DFT results

Task: estimate the GGA-PBEsol result for a molybdenum atom occupying a tantalum lattice site (Mo_Ta) in TaRuSb (space group F4̄3m) (on 1 of 8 sublattice sites) (remark: doubtful: the moment doesn't fit the electron count, so bands are partly filled on this k-mesh).
Answer: cell spin magnetic moment 0.777 μ_B and maximum site-projected spin moment 0.528 μ_B

Q: What does GGA-PBEsol give for Pb4Sn4S4TeSe3 (space group R3m)?
A: The density is 7.062 g/cc, the mean distance to the closest neighbouring atom is 2.914 angstrom, the cell length a is 8.423 angstrom, the lattice constant c is 20.62 angstrom, the mean nearest-neighbour (NN) distance of selenium for a coordination number of 6 is 3.021 angstrom and the mean nearest-neighbour (NN) distance of tellurium for a coordination number of 6 is 3.083 angstrom.

Task: estimate the PBE+D3(BJ) result for an indium atom occupying a tin lattice site (In_Sn) in NbSnTe₄ (space group P2/m) (on 1 of 4 sublattice sites).
Answer: substitution energy E_sub 0.13 eV

Q: What does MACE-MPA-0 (machine-learned potential) give for a neutral barium vacancy (V_Ba) (site 1 of 2) in Ba₃ZrHf₂O₉ (space group P4/mmm) (vs. pure elements, 30 atoms/cell)?
A: The formation enthalpy is 8.03 eV.

Task: estimate the r²SCAN result for a neutral O interstitial in W3Mo5N8 (space group Pm) (32-atom cell, from the pure elements).
Answer: formation enthalpy 2.73 eV

Task: estimate the r²SCAN result for Sn₃Si₁₅Ge₁₆Sb₂ (space group Cm) (closely spaced dopants) (remark: doubtful: it includes the strain energy of another functional's geometry).
Answer: pair binding energy (negative = bound) 0.021 eV

Q: What does DFT-LDA give for the (11-20) surface of Ga5PAs4 (space group R3m) (6.0 Å film)?
A: The ionisation energy is 5.19 eV.

Q: What does LAK give for fcc palladium (remark: doubtful)?
A: The N(E) within ~0.4 eV of EF is 1.625 states/eV per atom.

Q: What does MACE-MPA-0+D3(BJ) (machine-learned potential) give for a neutral indium vacancy (V_In) (site 3 of 3) in In₃GaSe₄ (space group P3m1) (vs. pure elements, 32 atoms/cell)?
A: The formation enthalpy is 2.17 eV.

Q: What does SevenNet-l3i5 (machine-learned potential) give for TaMoN₂ (space group P3̄m1)?
A: The C44 is 57.14 GPa.

Task: estimate the PET-MAD-S 1.6 (machine-learned potential) result for HfPt₃Se₄Te₄ (space group P3m1) (remark: doubtful: it includes the strain energy of another functional's geometry).
Answer: formation energy from the elements -0.56 eV/atom

Task: estimate the GGA-PBEsol result for the (010) surface of LiC (space group Immm) (7.2 Å film).
Answer: surface energy per unit area 0.95 J/m2

Task: estimate the GGA-PBEsol result for a neutral Si-on-C antisite in Si2CO6 (space group C2) (36-atom cell, from the pure elements).
Answer: formation enthalpy -5.12 eV

Q: What does GGA-PBEsol give for a nitrogen atom occupying a carbon lattice site (N_C) (site 2 of 3) in Sn₂Si₄C₃Ge₃ (space group P3m1) (11.1% N substitution)?
A: The calculated E_LUMO − E_HOMO is 0.000 eV.

Task: estimate the DFT-LDA result for a (100) slab of tetragonal cesium hydrogen fluoride (9.2 Å thick film) (remark: doubtful: it includes the strain energy of another functional's geometry).
Answer: surface energy per unit area 0.28 J/m2

Task: estimate the GGA-PBEsol result for Ru3CoAl6 (space group P3m1).
Answer: cell length a 4.128 angstrom and lattice constant c 10.03 angstrom

Task: estimate the PBE+rVV10L result for the (100) surface of Sn2SiGe3 (space group Imm2) (8.3 Å film, hydrogen-capped).
Answer: calculated E_gap 0.44 eV

Q: What does GGA-PBE give for a (112̄0) slab of Al₃As₂Sb (space group P3m1) (8.3 Å thick film)?
A: The surface energy per unit area is 0.57 J/m2.

Q: What does GGA-PBEsol give for a (100) slab of orthorhombic cobalt monophosphide (12.5 Å thick film)?
A: The electron work function is 5.18 eV.

Q: What does SevenNet-l3i5 (machine-learned potential) give for the (0001) surface of LuOF (space group R-3m) (12.4 Å film)?
A: The surface energy per unit area is 1.13 J/m2.

Task: estimate the MACE-MPA-0 (machine-learned potential) result for CoTc₃ (space group Pm3̄m).
Answer: formation energy from the elements 0.03 eV/atom

Task: estimate the PBE0@PBE result for a freestanding sheet of 24H-cadmium diiodide (space group P3m1) (2 monolayers).
Answer: calculated min. direct gap 4.178 eV
In the lab, CdI2 (P63mc) shows a smallest direct gap of 3.8 eV (at an unstated temperature, by optical reflectivity, on a single crystal).

Q: What does HSE give for a (112̄0) slab of C₇Si (space group P3m1) (6.6 Å thick film) (remark: doubtful: so small a gap may close between the k-points)?
A: The calculated E_gap is 0.10 eV.

Task: estimate the GGA-PBE result for a (101) slab of Rh₂Cu (space group I4/mcm) (7.3 Å thick film).
Answer: calculated E_gap 0.00 eV

Task: estimate the GGA-PBEsol result for neutral hydrogen in an interstitial position (Hᵢ) in LiNbO3-type lithium metatantalate (periodic cell with 40 atoms).
Answer: greatest distance moved by any host atom 1.079 angstrom

Task: estimate the GGA-PBEsol result for yttrium(III) phosphide (space group Fm3̄m).
Answer: N(E) within ~0.2 eV of EF 0.115 states/eV per atom

Task: estimate the r²SCAN result for a (110) slab of Ba₂ZnMoO₆ (space group Fm3̄m) (8.7 Å thick film).
Answer: conduction band minimum below the vacuum level 3.80 eV

Task: estimate the PET-OMat-S (machine-learned potential) result for Co₅Pd₂ (space group R3̄m).
Answer: modulus of rigidity (Hill average) 86.43 GPa, E_Hill 224.2 GPa, C11 328.7 GPa, C12 133.4 GPa, C13 98.52 GPa and C33 339.6 GPa

Task: estimate the PBE+D3(BJ) result for neutral titanium on the hafnium site (Ti_Hf) in HfTiSe₂Te₂ (space group P3m1) (periodic cell with 24 atoms) (remark: doubtful).
Answer: N(E) within ~0.4 eV of EF 0.362 states/eV per atom

Q: What does r²SCAN give for Hg6MgZnS6Se2 (space group Cm)?
A: The atomic volume is 25.6 Å3/atom.

Task: estimate the PET-OMat-S (machine-learned potential) result for the (11-20) surface of Ni2AsBi (space group P-6m2) (5.7 Å film).
Answer: surface energy per unit area 0.78 J/m2

Task: estimate the r²SCAN result for a (001) slab of NiAl₂ (space group Immm) (4.0 Å thick film).
Answer: N(E) within ~0.2 eV of EF 0.748 states/eV per atom